Computed values

hybrid DFT (HSE06) run on Y2S2Te (space group I4/mmm), with the lattice vectors of Bi2S2Te finished: calculated band gap = 0.9 eV
PBE0@PBE run on lanthanum lutetium oxide (LaLuO3) (space group Pm-3m) finished: calculated band gap = 5.0 eV; vs measured: LaLuO3 (perovskite, Pnma): optical gap 5.6 eV
HSEsol run on Heusler Co2FeIn (space group Fm-3m) finished: calculated band gap = 0.0 eV
hybrid DFT (HSE06) run on Al3In4P4Sb3 (space group R3m) finished: calculated band gap = 0.3 eV
hybrid DFT (HSE06) run on tungsten aluminum carbide (W2AlC) (space group P63/mmc) finished: calculated band gap = 0.0 eV
sX-LDA run on SrHOCl (space group P63mc), (11-20) in-plane biaxial strain of +0.75% finished: calculated band gap = 6.0 eV
PBEsol+DMFT run on Nb3Co8Pt (space group P3m1), at 12 GPa finished: calculated band gap = 0.0 eV
hybrid DFT (HSE06) run on Sc2GaF9 (space group P-3m1), -3.6% uniaxial strain along [0001], other dimensions held finished: calculated band gap = 9.2 eV
DFT (PBEsol) run on Mn4Pt5Ni intermetallic (space group P4/mmm), P = 1.5 GPa (remark: doubtful) finished: calculated band gap = 0.0 eV
OFR2 run on Sr2PdCd (space group P4/mmm) finished: calculated band gap = 0.0 eV
TM run on Ni2Ti3Cu3Al2 (space group Pm) finished: calculated band gap = 0.0 eV
DFT (r2SCAN) run on Hf5In4Al (space group P4/mmm) finished: calculated band gap = 0.0 eV
hybrid DFT (HSE06) run on CuIn5 intermetallic (space group P4/mmm), -4.5% equibiaxial strain in (100), other strain components zero finished: calculated band gap = 0.0 eV
HSE03 run on titanium carbide (TiC) (space group P-6m2), with the lattice vectors of MoC finished: calculated band gap = 0.0 eV
PBEsol+DMFT run on FeCaSrBaO6 (space group I-4m2) finished: calculated band gap = 0.0 eV
MS2 run on BiScNa2Se2S2 (space group P2/m) finished: calculated band gap = 1.8 eV
hybrid DFT (HSE06) run on cubic perovskite HfPbO3 finished: calculated band gap = 3.5 eV; vs measured: HfPbO3 (perovskite, Pbam): band gap 3.4 eV (optical measurement)
hybrid DFT (HSE06) run on HfCoGa2 (space group Cmcm), +2% biaxial strain in the (100) plane, other dimensions held finished: calculated band gap = 0.0 eV
BEEF-vdW run on PtWS2Se2 (space group Cm) finished: calculated band gap = 0.0 eV
DFT (r2SCAN) run on NpCu4Al8 (space group I4/mmm) finished: calculated band gap = 0.0 eV
HISS run on LaGa2 intermetallic (space group P6/mmm), +1% uniaxial deformation along [1-100] finished: calculated band gap = 0.0 eV; vs measured: unstrained LaGa2 (P6/mmm): band gap 0 eV (a metal, no gap)
hybrid DFT (HSE06) run on silver copper aluminum sulfide (AgCuAl2S4) (space group I-42m), P = 20 GPa finished: calculated band gap = 2.9 eV
hybrid DFT (HSE06) run on calcium gold phosphide (CaAu4P2) (space group R-3m) finished: calculated band gap = 0.0 eV
DFT (PBEsol) run on IrCu5 intermetallic (space group Cmmm), with the lattice vectors of IrNi5 finished: calculated band gap = 0.0 eV